DFT (PBEsol) gives In2GaAlP4 (P-4m2) a V/N of 22.7 Å^3/atom. GFN1-xTB (tight binding) gives Ge5Si7 (Cm) a V/N of 22.9 Å^3/atom. PET-OMat-S (machine-learned potential) predicts that In6Al2N7As (Cm) has a V/N of 15.9 Å^3/atom. DFT (r2SCAN) predicts that SnC (tin carbide) (P6_3mc) has a V/N of 16.1 Å^3/atom. PBEsol+D3(BJ) gives alpha-cristobalite germanium dioxide a V/N of 13.2 Å^3/atom. When GeO2 (P42/mnm) is measured, the volume is 9.26 Å³/atom (diffraction). DFT (PBEsol) predicts that BaAl2ZrO6 (P4/mmm) has a V/N of 10.5 Å^3/atom. MACE-MPA-0 (machine-learned potential) predicts that Co2Ag3Cu11 (P3m1) has a V/N of 13.2 Å^3/atom. PET-OMat-S (machine-learned potential) predicts that ordered Sn0.125Si0.875 (P-43m) (uniaxial strain ε = +1.5% along [110]) has a V/N of 22.2 Å^3/atom. vdW-DF-cx predicts that WSTe (R3m) (pressurized to 2 GPa) has a V/N of 20.6 Å^3/atom. DFT (r2SCAN) gives KNaNiF4 (Fmm2) ((110) plane strained biaxially by -1%) a V/N of 13.6 Å^3/atom. PET-OMat-S (machine-learned potential) predicts that ZrSiC2 (P6_3mc) has a V/N of 13.6 Å^3/atom. vdW-DF-cx predicts that KNbF3 (Pm-3m) (pressurized to 12 GPa) has a V/N of 14.0 Å^3/atom. DFT (PBEsol) predicts that IrCo3GeSi3 (R3) (pressurized to 3 GPa) has a V/N of 11.5 Å^3/atom. PET-MAD-S 1.6 (machine-learned potential) gives cubic perovskite barium zirconate (uniaxial strain ε = +1.2% along [111]) a V/N of 14.9 Å^3/atom. In the lab, unstrained BaZrO3 (Pm-3m) shows a volume of 14.73 Å³/atom (diffraction). PET-OMat-S (machine-learned potential) gives Ga8P5As2Sb (R3m) a V/N of 22.6 Å^3/atom. RPBE gives orthorhombic tridymite (SiO2) (C2221) (+1% biaxial strain in the (100) plane) a V/N of 15.4 Å^3/atom. Experiment gives unstrained SiO2 (C2221) a volume of 15.08 Å³/atom (diffraction). WC gives 6H-silicon carbide (P6_3mc) (uniaxial strain ε = -0.5% along [11-20]) a V/N of 10.5 Å^3/atom. Experimentally, unstrained SiC (6-layer polytype, P63mc) has a volume of 10.36 Å³/atom (diffraction). DFT (PBE) predicts that CuCrO2 (cuprous chromite) (R-3m) has a V/N of 11.2 Å^3/atom. In experiments on it, the volume is 10.91 Å³/atom (diffraction). DFT (PBE) gives Mg6SnZnSe8 (C2/m) ((001) plane strained biaxially by -3%) a V/N of 20.8 Å^3/atom. DFT (PBEsol) predicts that β-magnesium arsenide has a V/N of 21.0 Å^3/atom. Measurements on Mg3As2 (Pn-3m) find a volume of 22.70 Å³/atom (diffraction). PET-OMat-S (machine-learned potential) gives Ta2WMo2 (I4mm) ((001) plane strained biaxially by -1.5%) a V/N of 16.4 Å^3/atom. PET-OMat-S (machine-learned potential) gives Ca4Al2Mn2O11 (P4/mmm) (remark: not the ground state) a V/N of 11.2 Å^3/atom. MACE-MPA-0 (machine-learned potential) gives InGa2N2Sb (Imm2) a V/N of 17.4 Å^3/atom. GFN1-xTB (tight binding) gives h-boron nitride ((0001) plane strained biaxially by -0.75%) a V/N of 9.1 Å^3/atom. Measurements on unstrained BN (P63/mmc) find a volume of 9.04 Å³/atom (diffraction).